First-principles data

Task: estimate the PBEsol+D3 result for the (11-20) surface of Ga3P2As (P3m1) (5.8 Å film).
Answer: ionization potential 5.3 eV

Q: What does PW91 give for the hcp Re(10-11) surface (P63/mmc) (10.5 Å film)?
A: The work function Φ is 5.0 eV.
Experiment gives it a work function of 5.36 eV ((10-11) face, clean, annealed below 800 K, second of two surface structures; flat facet may raise measured value, probe-hole field emission).

Task: estimate the PBEsol result for a (001) film of SrSi2 (about 8 Å thick, with Pb for the outermost Si).
Answer: mean nearest-neighbour distance 2.680 angstrom, distance between the outermost atomic planes 8.248 angstrom and distance from a substituent to the closest unsubstituted atom of the slab 2.740 angstrom

Q: What does PBE+D3(BJ) give for SnSiS4 (P-4m2)?
A: The unit-cell parameter a is 3.535 angstrom, the c-axis lattice parameter is 11.01 angstrom, the mass density is 3.319 g/cm³, the mean nearest-neighbour distance is 2.295 angstrom and the avg. distance from Sn to its 4 NNs is 2.394 angstrom.

Task: estimate the PBEsol result for rutile VO2 (P42/mnm).
Answer: formation energy -2.5 eV atom⁻¹
Experiment gives it a formation enthalpy of -713 kJ/mol (tetragonal).

Q: What does PBE give for the neutral Ti vacancy in Ti2CSn MAX phase (P63/mmc) (32-atom cell)?
A: The mean radial displacement of the defect's first coordination shell (positive outward) is 0.090 angstrom and the max. displacement of host atoms is 0.090 angstrom.

Q: What does HSE06+D3(BJ) give for the neutral O vacancy (next to 1 Sc, 1 Ta and 1 Y) in YScTa2O8 (yttrium scandium tantalum oxide) (P2) (24-atom cell)?
A: The calculated largest Eg near the Fermi energy is 3.609 eV and the calculated E_gap (HOMO-LUMO) is 1.893 eV.

Q: What does PBE+D3 give for the neutral N vacancy (site 1 of 2) in β-Si3N4 (28-atom cell)?
A: The calculated largest Eg near the Fermi energy is 2.291 eV and the calculated E_gap (HOMO-LUMO) is 0.000 eV.
When undoped Si3N4 (amorphous) is measured, the band gap is 5.0 eV (stoichiometric).

Task: estimate the LDA result for a (10-10) film of AuAgSn2 (about 7 Å thick).
Answer: density of states N(E) averaged over approximately EF ± 0.2 eV 0.555 states/eV per atom

Task: estimate the PBE result for B2 CsBr.
Answer: calculated largest Eg near the Fermi energy 4.745 eV and calculated E_gap (HOMO-LUMO) 4.745 eV
As measured, CsBr (Pm-3m) has a band gap of 7.3 eV.

Task: estimate the LDA result for a two-dimensional crystal of alpha-PbO (P4/nmm) (3 layers).
Answer: E_vac − E_CBM 2.8 eV

Q: What does TPSS give for neutral N in an interstitial position in WIr3O8 (tungsten iridium oxide) (Immm) (24-atom cell, from the pure elements) (remark: doubtful: it includes the strain energy of another functional's geometry)?
A: The ΔEf is 3.4 eV.

Q: What does SevenNet-0 (machine-learned potential) give for the intermetallic CuAl3(11-20) surface (R-3m) (4.3 Å film)?
A: The surface formation energy is 1.0 J/m2.

Q: What does PET-MAD-S 1.6 (machine-learned potential) give for In2TeS (Pmn21)?
A: The lowest ω_opt(Γ) (< 0 if imaginary) is 33.18 1/cm.

Task: estimate the PBE result for the neutral In vacancy (site 1 of 2) in In2GaAlN4 (indium gallium aluminum nitride) (P3m1) (32-atom cell).
Answer: mean radial displacement of the defect's first coordination shell (positive outward) 0.128 angstrom and max. displacement of host atoms 0.218 angstrom

Task: estimate the LDA result for PbNbO3 (Pm-3m).
Answer: K0 214 GPa

Task: estimate the r2SCAN+D3(BJ) result for the ilmenite MgSnO3(11-20) surface (7.9 Å film).
Answer: ionization potential 7.0 eV

Task: estimate the PBEsol result for 2H-AgAlO2.
Answer: unit-cell parameter a 2.882 angstrom and c-axis lattice parameter 12.18 angstrom
As measured, it has a = 2.896, c = 12.219 Å (2H, single crystal, X-ray diffraction).

Q: What does MACE-MPA-0 (machine-learned potential) give for the (001) surface of Mo2CoS4 (molybdenum cobalt sulfide) (C2/m) (5.4 Å film)?
A: The surface formation energy is 1.4 J/m2.

Q: What does PBEsol give for Fe2CoNiB2 (iron cobalt nickel boride) (Cm)?
A: The mean atomic volume is 9 Å³/atom.

Q: What does r²SCAN give for a substitutional Hg impurity at the Ga site (site 1 of 3) in In2Ga5P7 (indium gallium phosphide) (Imm2) (10% Hg)?
A: The unit-cell parameter a is 3.966 angstrom, the length of lattice vector b is 27.97 angstrom, the c-axis lattice parameter is 5.559 angstrom, the mean distance between the dopant and its 4 nearest neighbours is 2.509 angstrom and the change in average atomic volume is 1.410 %.

Q: What does r²SCAN give for the FeB-type HfSi(100) surface (Pnma) (13.7 Å film)?
A: The density of states N(E) averaged over approximately EF ± 0.2 eV is 0.409 states/eV per atom.

Q: What does PBE give for the (100) surface of Zr2Ni2In (P4/mbm) (3.6 Å film)?
A: The density of states N(E) averaged over approximately EF ± 0.2 eV is 1.284 states/eV per atom.

Task: estimate the PBE result for the Zn2SSe(11-20) surface (P3m1) (5.8 Å film).
Answer: ionization potential 6.0 eV

Task: estimate the HSE06 result for the (010) surface of ScTaO4 (scandium tantalum oxide) (P-1) (15.3 Å film).
Answer: calculated band-gap energy 3.4 eV

Q: What does PET-OMat-S+D3(BJ) (machine-learned potential) give for a sheet of InGa3Se4 (Cm) (1 layer)?
A: The cleavage energy Ecl is 0.3 J/m2.

Q: What does PBEsol give for the (110) surface of NaLaS2 (sodium lanthanum sulfide) (I41/amd) (8.1 Å film)?
A: The calculated band-gap energy is 2.4 eV.

Task: estimate the PBEsol result for a substitutional Pb impurity at the In site (next to 2 As and 2 P) in In4PAs3 (Amm2) (6.25% Pb).
Answer: calculated E_gap (HOMO-LUMO) 0.000 eV

Q: What does PBE give for Y2PCl3 (P4/mmm) (remark: doubtful)?
A: The density of states N(E) averaged over approximately EF ± 0.4 eV is 0.224 states/eV per atom.

Q: What does PBE+D3(BJ) give for Hf2Ti2N4Br3Cl (Pm)?
A: The avg. distance from Cl to its 2 NNs is 2.576 angstrom and the avg. distance from Br to its 2 NNs is 2.653 angstrom.

Task: estimate the SevenNet-l3i5 (machine-learned potential) result for HfZr2Ti2N5 (hafnium zirconium titanium nitride) (R3m).
Answer: Hill-averaged shear modulus GH 129.6 GPa, E_Hill 332.7 GPa, c11 416.2 GPa, c12 174.9 GPa, c13 182.2 GPa and c33 395.7 GPa

Task: estimate the PBEsol result for intermetallic Sc2Ni2Sn (P4/mbm).
Answer: mean atomic volume 16 Å³/atom
Experiment gives Sc2Ni2Sn (P4/mbm) a volume of 17.00 Å³/atom (diffraction).